First-principles data

With DFT-r2SCAN, we obtain for the Ni3 Sr2 (110) surface (space group Cmce) (film thickness 6.7 Å) a theoretical bandgap of 0.0 eV.
With DFT-r2SCAN, we obtain for Ag1 Mn1 O4 (space group P2$_1$/c) a V/N of 13 A^3/atom. As measured, it has a volume of 13.95 Å³/atom (diffraction).